Task: estimate the LDA result for GaAl5SbAs5 (space group Pmm2) (+3% shear strain between [100] and [010]).
Answer: computed minimum vertical band gap 0.906 eV

Q: What does HSE06+D3 give for Cl<sub>4</sub>Sb<sub>4</sub>Se<sub>3</sub>Te (space group P3m1) (-2.4% biaxial strain in the (0001) plane, other dimensions held)?
A: The average nearest-neighbor distance is 2.689 Å, the shortest Cl nearest-neighbour distance is 2.624 Å and the d<sub>max</sub> from Cl to its first coordination shell is 3.031 Å.

As measured, unstrained GaS8V4 (F-43m) has a band gap of 0.2 eV (single crystal, 300 K, extrapolation of the optical conductivity edge).
Task: estimate the WC result for cubic GaS<sub>8</sub>V<sub>4</sub> (+1.5% biaxial strain in the (001) plane).
Answer: computed band gap E<sub>g</sub> 0.0 eV

Task: estimate the LDA result for MoReS4 (space group P-3m1) (remark: doubtful: it includes the strain energy of another functional's geometry).
Answer: E<sub>form</sub> -0.8 eV/atom

Task: estimate the PBEsol result for F<sub>6</sub>MnRbV (space group P312).
Answer: V/N 17 A^3/atom

Q: What does PBEsol give for Fe<sub>4</sub>V<sub>3</sub> (space group I4/mmm) (-2% biaxial strain in the (001) plane) (remark: doubtful)?
A: The unit-cell parameter a is 2.820 Å, the c lattice constant is 19.98 Å, the ρ<sub>calc</sub> is 7.866 g/cm³, the average nearest-neighbor distance is 2.425 Å, the shortest Fe nearest-neighbour distance is 2.420 Å and the d<sub>max</sub> from Fe to its first coordination shell is 2.957 Å.

Q: What does PET-OMat-S (machine-learned potential) give for CaAuSb (space group P63mc) (+2.4% biaxial strain in the (10-10) plane)?
A: The strain energy is 6.176 meV/atom and the ⟨σ<sub>∥</sub>⟩ (tension positive) is 1.606 GPa.

Task: estimate the PET-MAD-S 1.6 (machine-learned potential) result for Au8Ba2Bi3Sb (space group Pm) (remark: doubtful: it relaxed to a cell whose proportions differ from the given one's by over 8%; without LO-TO splitting).
Answer: highest phonon wavenumber at q = 0 (without LO–TO splitting) 141 cm⁻¹

Q: What does rev-vdW-DF2 give for MoRe<sub>2</sub>Te<sub>6</sub> (space group C2/m) (at 4 GPa)?
A: The V/N is 23 A^3/atom.

When GeI2La2 (3-layer polytype, R-3m) at ambient pressure is measured, a = 4.465, c = 32.591 Å (diffraction).
Q: What does rev-vdW-DF2 give for GeI<sub>2</sub>La<sub>2</sub> (space group R-3m) (at 4 GPa)?
A: The unit-cell parameter a is 4.318 Å, the c lattice constant is 30.85 Å, the ρ<sub>calc</sub> is 6.043 g/cm³, the average nearest-neighbor distance is 3.090 Å, the shortest I nearest-neighbour distance is 3.220 Å and the d<sub>max</sub> from I to its first coordination shell is 3.220 Å.

In experiments on AsSb (allemontite, R-3m), the density is 6 g/cm³.
Q: What does PBEsol give for AsSb (space group C2/m)?
A: The ρ<sub>calc</sub> is 6.467 g/cm³, the average nearest-neighbor distance is 2.646 Å, the unit-cell parameter a is 7.440 Å, the b-axis lattice constant is 4.053 Å, the c lattice constant is 7.043 Å and the conventional unit-cell parameter β is 108.0 °.

Q: What does SevenNet-l3i5 (machine-learned potential) give for Zr2Mo3Ni (space group R-3m)?
A: The bulk modulus is 170 GPa.